First-principles data

When AlSbO4 (P3121) (+3% biaxial (0001) strain at constant perpendicular cell length) is calculated with PBE+D3, the energy relative to the unstrained structure is 4.732 meV atom⁻¹ and the mean in-plane stress σ∥ (positive = tensile) is 1.610 GPa.
When ZrSi4GeN8 (I-4) ((001) biaxial strain, ε = -1.6%) is calculated with r²SCAN, the effective mass of electrons is 0.49 m0.
We ran PBEsol on Ni3Si (Pm-3m) and found that its average vF is 1.661 10⁵ m/s, its unscreened plasma energy averaged over polarisation directions is 1.836 eV and its orientationally averaged ρλ figure of merit is 24.52 10⁻¹⁶ Ω m².
We ran PET-OMAD-S (machine-learned potential) on AlW (Cmmm) and found that its mean atomic volume is 15 Å³ per atom.
When Ga4PAs2Sb (Pmm2) is calculated with HSE06, the theoretical Eg (direct) is 1.124 eV.
We ran PBE on Sn3Si2C (I-4m2) and found that its min. optical phonon freq. at Γ (imag. as negative) is 63.21 cm^-1.
When CsCl-type CsI (Pm-3m) is calculated with HSE06@PBE, the theoretical bandgap is 4.6 eV. Measurements on it find a band gap of 6.2 eV.
When ordered PtIn1.5Ga0.5 (P-4m2) (+2% strain applied along the [100] axis) is calculated with PBE, the mean atomic volume is 22 Å³ per atom.
When AgLiCl3 (R3c) is calculated with PBE+D4, the formation energy is -1.0 eV per atom.
When NbLiS3 (R-3) (+1.5% strain applied along the [1-100] axis) is calculated with PET-OMat-S (machine-learned potential), the energy relative to the unstrained structure is 0.907 meV atom⁻¹ and the stress along the uniaxial loading direction (positive for tension) is 0.949 GPa.
When AlScYN3 (C2/m) (external pressure of 6 GPa) is calculated with PET-OMAD-S (machine-learned potential), the mean atomic volume is 11 Å³ per atom.
When MgZnO2 (Cm) (-3% uniaxial strain along [100], other dimensions held) is calculated with rigid-ion Morse (force field), the energy relative to the unstrained structure is 5.533 meV atom⁻¹ and the stress along the uniaxial loading direction (positive for tension) is -5.032 GPa.
We ran PBEsol on AlBN2 (P3m1) (-1% uniaxial strain along [11-20]) and found that its effective mass of electrons is 0.49 m0.
We ran PET-MAD-S 1.6 (machine-learned potential) on ordered CdSe0.4Te0.6 (R-3m) and found that its formation energy is -0.5 eV per atom.
We ran HSE06 on a 2D slab of Fe2AsI (εyy = +1%, other strain components zero, y in-plane and ⊥ shortest lattice vector) and found that its net magnetization is 1.6 Bohr magnetons per atom.
We ran vdW-DF-cx on ZnGeO2 (Cmc21) (with the lattice vectors of SnGeO2) and found that its effective mass of electrons is 0.69 m0.
We ran PBE+D3(BJ) on MoSSe (P-6m2) ((0001) biaxial strain, ε = +0.75%) (remark: without LO-TO splitting) and found that its highest-frequency Γ mode without LO–TO splitting is 452 cm^-1. As measured, MoSSe (Janus 2H-type monolayer, P3m1) has a highest zone-centre phonon of 441 cm⁻¹ (monolayer, 298 K, Raman).
We ran SevenNet-l3i5 (machine-learned potential) on ZnCaSi2O6 clinopyroxene and found that its mean atomic volume is 12 Å³ per atom. When ZnCaSi2O6 (C2/c) is measured, the volume is 11.10 Å³/atom (298 K, diffraction).
When InSc2N3 (P-3m1) ((10-10) biaxial strain, ε = +2%) is calculated with PBEsol, the low-frequency dielectric constant is 56.
We ran LDA on Al2GaInO6 (R3) (remark: doubtful: it includes the strain energy of another functional's geometry) and found that its formation energy is -2.6 eV per atom.
We ran SevenNet-0 (machine-learned potential) on SrFeNO2 (P4/mmm) (-2% biaxial strain in the (001) plane) and found that its energy relative to the unstrained structure is 5.999 meV atom⁻¹ and its mean in-plane stress σ∥ (positive = tensile) is -4.243 GPa.
We ran MACE-MPA-0 (machine-learned potential) on Ru3LaSi2 (P6/mmm) (-3% strain applied along the [0001] axis) and found that its mean atomic volume is 17 Å³ per atom. In the lab, unstrained Ru3LaSi2 (P63/m) shows a volume of 16.55 Å³/atom (diffraction).
When wurtzite CdS (P63mc) is calculated with LDA, the mean atomic volume is 24 Å³ per atom. Experiment gives it a volume of 25.12 Å³/atom (diffraction).
When ordered Ge0.5Si0.5O2 (Cmmm) (+2% biaxial (001) strain at constant perpendicular cell length) is calculated with rigid-ion Morse (force field) (remark: without LO-TO splitting), the highest-frequency Γ mode without LO–TO splitting is 956 cm^-1.